Neutral antisite Te on the In sublattice (Te(In)) in InGa3TeSe3 [P3m1] (-0.75% biaxial epitaxial strain on (0001) (ordered-phase indexing), 32-atom simulation cell) was studied in PBE+D3(BJ), where its mean outward relaxation of the nearest neighbours around the defect equals 0.198 angstrom and its largest host-atom relaxation distance equals 1.128 angstrom.
Within DFT-PBE, Al substituting for Si (next to 4 Pd and 2 Pt) in PtPdSi2 [P4mm] (1 in 16) is found to have an electronic DOS in a window of about ±0.4 eV centered on the Fermi energy of 0.189 states/eV per atom.
The (11-20) surface of wurtzite GaSb [P63mc] (12.8 Å film) was studied in PBE0+D3(BJ)-ATM, where its E_vac − E_CBM equals 3.4 eV. As measured, GaSb (F-43m) has an electron affinity of 4.06 eV (approximate value).
Within DFT-r2SCAN, a Se-for-Te substitution (Se(Te)) (site 3 of 5) in Sn2Sb2Te5 [Cm] (1 out of 20) is found to have a cell length a of 13.88 angstrom, a lattice parameter b of 6.224 angstrom, a cell length c of 9.848 angstrom, a ⟨dNN⟩ (dopant site, 5-fold coordination) of 3.043 angstrom and a volume change per atom of -0.672 %.
Within rev-vdW-DF2, a sheet of SnSb2Te4 [R-3m] (2 layers) (remark: doubtful) is found to have a cleavage energy Ecl of 0.4 J/m2.
A film, in (101) orientation, of PdZn (thickness ≈ 9 Å, Au substituted for the outermost Zn) was studied in DFT-PBEsol, where its electronic DOS in a window of about ±0.2 eV centered on the Fermi energy equals 0.316 states/eV per atom.
The (001) surface of rock-salt InN [Fm-3m] (7.0 Å film) was studied in SevenNet-l3i5 (machine-learned potential), where its γ_surf equals 0.6 J/m2.
Within rev-vdW-DF2, NbWS2Se2 [P-6m2] (remark: doubtful) is found to have an electronic DOS in a window of about ±0.4 eV centered on the Fermi energy of 0.394 states/eV per atom.
Within rSCAN, the (010) surface of CsRbCu2O4 [Amm2] (slab thickness = 10.2 Å) is found to have an ionization potential of 3.8 eV.
The (010) surface of BaPbSn2S4 [C2/m] (slab thickness = 8.4 Å) was studied in DFT-PBEsol, where its mean nearest-neighbour distance equals 2.680 angstrom, its slab thickness between the outermost nuclei equals 7.048 angstrom and its minimum nearest-neighbour distance equals 2.586 angstrom.
In2Ga2As3Sb [Cm] was studied in PET-OMAD-S (machine-learned potential), where its lowest optical phonon frequency at Γ (imaginary shown as negative) equals 34.52 1/cm.
Zr4CN3 [C2/m] was studied in DFT-r2SCAN, where its electronic DOS in a window of about ±0.2 eV centered on the Fermi energy equals 0.281 states/eV per atom.
A nanosheet of TaPtS3Se [Pm] (layer count 1) was studied in DFT (LDA), where its electronic DOS in a window of about ±0.2 eV centered on the Fermi energy equals 0.645 states/eV per atom.
Within DFT-PBEsol, PtNiSi [I-4m2] is found to have an E_f of -0.6 eV per atom.
A sheet of δ-GaSe [P63mc] (2 layers) was studied in DFT (LDA), where its E_vac − E_CBM equals 4.4 eV. Measurements on GaSe (phase not stated) find an electron affinity of 3.35 eV.
Within DFT-HSE06, wurtzite MgTe [P63mc] is found to have a calculated band gap of 3.2 eV. Experiment gives it a band gap of 3.49 eV (β, wurtzite, direct).
A neutral Si-on-Ge antisite (site 1 of 3) in Ge3Si3N8 [Pm] (28-atom cell) was studied in DFT (LDA), where its mean outward relaxation of the nearest neighbours around the defect equals -0.079 angstrom and its largest host-atom relaxation distance equals 0.086 angstrom.
The (111) surface of fluorite-type PtAl2 [Fm-3m] (slab thickness = 3.4 Å) was studied in DFT-PBE, where its work function φ equals 4.3 eV.
Within DFT-PBEsol, a Ta-for-Nb substitution (Ta(Nb)) in YNbB4 [Pmmm] (1 out of 4) is found to have a cell length a of 3.150 angstrom, a lattice parameter b of 3.517 angstrom, a cell length c of 5.517 angstrom, a ⟨dNN⟩ (dopant site, 12-fold coordination) of 2.507 angstrom and a volume change per atom of -0.120 %.
Within PBE+D3(BJ), MnBi2Te4 [R-3m] is found to have a volume of 30 Å³ per atom. Experiment gives it a volume of 31.69 Å³/atom (diffraction).
Within PET-OMat-S (machine-learned potential), a neutral Ga vacancy in wurtzite GaN [P63mc] (36-atom cell, Ga-rich) is found to have a formation energy E_f of 7.2 eV.
The (100) surface of CaPd2Ge2 [I4/mmm] (slab thickness = 6.5 Å) was studied in DFT (LDA), where its work function φ equals 4.2 eV.
A neutral vacancy on the Si sublattice (V(Si)) (site 2 of 3) in PbSiC2 [P3m1] (36-atom supercell, referenced to the pure elements) was studied in SevenNet-l3i5 (machine-learned potential), where its formation energy E_f equals 6.3 eV.
The (100) surface of ordered Ge0.5Si0.5O2 [Pmn2_1] (slab thickness = 8.4 Å) was studied in PBE+D3(BJ) (remark: doubtful: it includes the strain energy of another functional's geometry), where its γ_surf equals 2.3 J/m2.